Calculated properties

[HSE06] VRu2Zn (space group No. 123), uniaxially strained by -0.5% along [110]: volume = 13.2 Å³ per atom
[r2SCAN] Y4HfZrN6 (space group C2/m), -3.6% biaxial strain in the (001) plane: density of states within about 0.4 eV of the Fermi level = 0.181 states/eV per atom, energy relative to the unstrained cell = 51.62 meV/atom, mean in-plane stress, positive in tension = -17.89 GPa
[PBEsol] TaNbPt2Au8 (space group C2/m): formation energy = -0.10 eV per atom
[PBEsol+DMFT] Ir4Ni (space group No. 166): largest lasting moment of a d shell in the paramagnet = 0.186 μB, largest instantaneous moment of a d shell = 1.060 μB, mass enhancement of the quasiparticles = 1.189
[MGGAC] CsAcTeSe (space group R3m) (remark: doubtful): hole mass (harmonic mean over directions) = 0.921 m_e
[PET-OMat-S (machine-learned potential)] CaScLi2Ga2 (space group No. 164) (remark: without LO-TO splitting): highest zone-center phonon frequency = 384 cm⁻¹
[PBEsol] NbTiSiGe3 (space group No. 5): resistivity at 300 K = 16.4 μΩ cm
[PET-OMat-S (machine-learned potential)] cubic perovskite potassium metatantalate, initial space group: Pm-3m: volume = 13.1 Å³ per atom [observed: volume = 12.69 Å³/atom (298 K, diffraction)]
[r2SCAN] Fe3Al2Si (space group No. 164) (remark: without LO-TO splitting): highest zone-center phonon frequency = 410 cm⁻¹
[PBEsol] W2RuNi (space group I4/mmm): bulk modulus = 310 GPa
[r2SCAN0] PdPtSn2S8 (space group P-1), +2.4% biaxial strain in the (100) plane: computed smallest direct gap = 2.299 eV
[LDA] Sn3SiGe4 (space group No. 25), under 6 GPa pressure: density of states within about 0.2 eV of the Fermi level = 0.068 states/eV per atom
[r2SCAN] CaPbMo2O8 (space group No. 82): density = 5.610 g/cm³, mean distance to the nearest neighbour = 1.903 Å, lattice constant a = 5.347 Å, lattice constant c = 11.74 Å, mean distance from Pb to its 8 nearest neighbours = 2.586 Å, mean distance from Ca to its 8 nearest neighbours = 2.504 Å
[r2SCAN+D3(BJ)] NdHI2 (space group No. 194): hole mass (harmonic mean over directions) = 1.587 m_e, largest spin moment on one atom = 2.706 μB
[GW (G0W0@r2SCAN)] ZnTlAlSe3Te (space group No. 1): computed band gap = 1.46 eV
[PBEsol] ilmenite lithium metaniobate, under +4.5% shear between [1-100] and [11-20]: lowest optical phonon at the zone centre (negative if imaginary) = 164.4 cm⁻¹